First-principles data

* trigonal MgCdSSe [P3m1, no. 156]: PBE highest Γ-point phonon frequency of the simulation cell 320.8 cm-1
* tetragonal CaNi₂Si₂(1 0 0) slab [I4/mmm, no. 139], film thickness 4.0 Å: LDA (remark: doubtful: it includes the strain energy of another functional's geometry) surface energy σ 1.6 J m-2
* NaCl-type ScC: WC density of electronic states g(E) within roughly 0.4 eV on either side of the Fermi level 0.705 states/eV per atom
* monoclinic SbSI [P2₁/m, no. 11]: PBEsol cell parameter a 9.400 angstrom, cell parameter along the b axis 4.045 angstrom, lattice constant c 10.16 angstrom, density 4.828 g/cm^3, mean nearest-neighbour distance 2.709 angstrom, β angle of the conventional unit cell 90.46 deg [measured: SbSI (Pnma): density 5.33 g/cm³ (308 K, X-ray)]
* orthorhombic SrAg₂ [Imma, no. 74], neutral V_Ag, periodic cell with 24 atoms: PBE density of electronic states g(E) within roughly 0.4 eV on either side of the Fermi level 0.406 states/eV per atom
* rhombohedral ScAlO₃(112̄0) slab [R3̄, no. 148], film thickness 10.0 Å: PBE (remark: doubtful: it includes the strain energy of another functional's geometry) surface energy σ 1.5 J m-2
* rhombohedral SrMgSe₂ [R3̄m, no. 166], neutral V_Se, -1.5% equibiaxial strain in (0001) ∥ cubic {111}, supercell size: 28 atoms: LDA (remark: doubtful) computed largest gap near E_F 1.096 eV
* Ba2SrSc2S6 [I4mm]: PBEsol ΔE_f -2.0 eV/atom
* cuprite (Cu₂O), (1 1 1) face, film thickness 7.5 Å: PBE valence band maximum below the vacuum level 4.9 eV [measured: ionisation energy 5.54 eV (cuprite, simple cubic, (111) face, 300 K, photoemission with 6 eV laser light)]
* rhombohedral Ga₅P₂As₃(112̄0) slab [R3m, no. 160], film thickness 6.0 Å: PBE valence band maximum below the vacuum level 5.2 eV
* monoclinic AlGa₅P₃As₃ [Cm, no. 8]: PBEsol+D3 computed energy band gap 1.1 eV
* Li3Ga2 [R-3m], (0001) surface, 18.4 Å film: r2SCAN work function φ 4.4 eV
* quasi-skutterudite Ca₃Rh₄Sn₁₃: TPSS density of electronic states g(E) within roughly 0.4 eV on either side of the Fermi level 0.407 states/eV per atom
* SrSi2 [P4332], (001) surface, 8.1 Å film: revTPSS (remark: doubtful: it includes the strain energy of another functional's geometry) surface energy σ 0.9 J m-2
* GaAl3N4 [Pmc21], neutral N vacancy (site 1 of 4), 32-atom cell: PBE (remark: doubtful) total magnetic moment per cell 0.431 Bohr magnetons, highest spin moment of any atom 0.058 Bohr magnetons
* trigonal GaAl₅N₆ [P31m, no. 157]: PET-MAD-S 1.6 (machine-learned potential) mean atomic volume 11 A^3/atom
* rhombohedral InBNP [R3m, no. 160]: PET-OMat-S (machine-learned potential) bulk elastic modulus 122 GPa
* orthorhombic Sn₂SSe [Pmc2₁, no. 26], 2D slab, 3L: LDA (remark: doubtful) electron affinity 3.8 eV
* WSeS [C2/m], sheet, 1 layer: GLLB-SC computed direct band gap 2.404 eV [measured: WSeS (alloy, P63/mmc): optical gap 1.77 eV (1 layer, micro-photoluminescence peak)]
* Ga3PAsSb [P3m1], (11-20) surface, 6.1 Å film: PBE valence band maximum below the vacuum level 5.0 eV
* PtNi3GeSi [P3m1]: r2SCAN density of electronic states g(E) within roughly 0.4 eV on either side of the Fermi level 0.437 states/eV per atom
* CoSbS [Pbca]: PBEsol cell parameter a 5.751 angstrom, cell parameter along the b axis 5.887 angstrom, lattice constant c 11.51 angstrom, density 7.251 g/cm^3, mean nearest-neighbour distance 2.326 angstrom, separation of the closest pair of atoms 2.240 angstrom [measured: a = 5.842, b = 5.951, c = 11.666 Å (diffraction, on the paper's own axes), density 6.9 g/cm³ (parastibite, orthorhombic)]
* trigonal CoAl₂(112̄0) slab [P3̄m1, no. 164], film thickness 4.1 Å: PBEsol density of electronic states g(E) within roughly 0.2 eV on either side of the Fermi level 0.904 states/eV per atom, spin polarization near E_F -47.38 %, highest spin moment of any atom 1.401 Bohr magnetons
* monoclinic Nb₂SeS₃Br₄ [Cm, no. 8], 2D slab, 2L: optB88-vdW electron affinity 4.4 eV
* Hf₃SnSe₂S₆, 2D slab: RPBE valence band maximum below the vacuum level 6.2 eV
* ilmenite-type MgGeO₃, neutral Hᵢ, 40-atom cell, μ_i = μ_i(pure element): PW91 (remark: doubtful: it includes the strain energy of another functional's geometry) E_f 2.5 eV
* AgTlTe [Pnma], (010) surface, 7.3 Å film: HSE06@PBE electron affinity 3.8 eV
* rutile VO₂(1 0 0) slab [P4₂/mnm, no. 136], film thickness 9.1 Å: LDA surface energy σ 1.0 J m-2
* monoclinic KYC₄(0 1 0) slab [C2/m, no. 12], film thickness 7.7 Å: PBE surface energy σ 0.5 J m-2
* orthorhombic RhTe₂(1 0 0) slab [Pnnm, no. 58], film thickness 5.4 Å: PET-OMAD-S (machine-learned potential) surface energy σ 1.1 J m-2
* Ga5AlSb6 [P3m1], neutral Sb vacancy (site 4 of 6), 36-atom cell: r²SCAN+rVV10 (remark: doubtful: the moment doesn't fit the electron count, so bands are partly filled on this k-mesh) total magnetic moment per cell 0.556 Bohr magnetons, highest spin moment of any atom 0.045 Bohr magnetons
* hexagonal WSi₂(0001) slab, film thickness 4.4 Å: PBE (remark: doubtful: it includes the strain energy of another functional's geometry) surface energy σ 2.1 J m-2